{"formula": "hexagonal Sn2CGe", "sg": "P63mc, #186", "case": "(10-10) slab, 16.9 Å slab", "xc": "r2SCAN", "work function [eV]": 4.75}
{"formula": "rhombohedral ordered GaTe0.5Se0.5", "sg": "R3m, #160", "case": "2D sheet, 4-layer slab", "xc": "PBEsol+D3", "remark": "doubtful", "ionization potential [eV]": 5.42}
{"formula": "rhombohedral BiSbSTe2", "sg": "R3m, #160", "case": "2D sheet, 2-layer slab", "xc": "r2SCAN+D3(BJ)", "hole mass (harmonic mean over directions) [m_e]": 0.349}
{"formula": "monoclinic CoNiGeSi", "sg": "P21, #4", "case": "(100) slab, 9.1 Å slab", "xc": "WC", "work function [eV]": 4.50}
{"formula": "orthorhombic SrPtIn2", "sg": "Cmcm, #63", "case": "(001) slab, 4.0 Å slab", "xc": "PBEsol", "work function [eV]": 3.44}
{"formula": "CdBiS2Br", "sg": "C2/m", "xc": "PBE0@PBE", "computed widest gap near the Fermi level [eV]": 3.245, "computed gap between filled and empty levels [eV]": 3.245}
{"formula": "β-TeO3", "experiment": "volume 11.27 Å³/atom (diffraction)", "xc": "PBE", "volume [Å³ per atom]": 12.2}
{"formula": "hexagonal WTiSe2Te2", "sg": "P-6m2, #187", "xc": "LDA", "density of states within about 0.4 eV of the Fermi level [states/eV per atom]": 0.497}
{"formula": "Li2ClF", "sg": "P4/mmm", "case": "(110) surface, 11.8 Å film", "xc": "r2SCAN+D3(BJ)", "computed smallest direct gap [eV]": 7.304}
{"formula": "trigonal YScO3", "sg": "P3m1, #156", "case": "(11-20) slab, 7.1 Å slab", "xc": "MACE-MPA-0 (machine-learned potential)", "surface energy [J/m²]": 1.21}
{"formula": "orthorhombic InGaZnO4", "sg": "Imma, #74", "case": "neutral antisite Zn on the In sublattice (Zn(In)), simulation box of 28 atoms", "xc": "r2SCAN", "mean outward shift of the defect site's first shell of neighbours [Å]": -0.071, "largest shift of a host atom [Å]": 0.076}
{"formula": "rhombohedral LaAgF4", "sg": "R-3m, #166", "case": "(11-20) slab, 6.2 Å slab", "xc": "HSE06@PBE", "electron affinity [eV]": 2.37}
{"formula": "Al5P3As2", "sg": "R3m", "case": "(11-20) surface, 5.9 Å film", "xc": "HSE03", "ionization potential [eV]": 5.80}
{"formula": "FeB-type TiB", "case": "(001) slab, 6.8 Å slab", "xc": "PBE", "remark": "doubtful: it includes the strain energy of another functional's geometry", "surface energy [J/m²]": 3.28}
{"formula": "monoclinic MnCu5", "sg": "P2/m, #10", "case": "(001) slab, 19.0 Å slab", "xc": "PBE", "surface energy [J/m²]": 1.25}
{"formula": "trigonal CuZnS2", "sg": "P3m1, #156", "case": "(11-20) slab, 5.6 Å slab", "xc": "PBE", "work function [eV]": 5.78}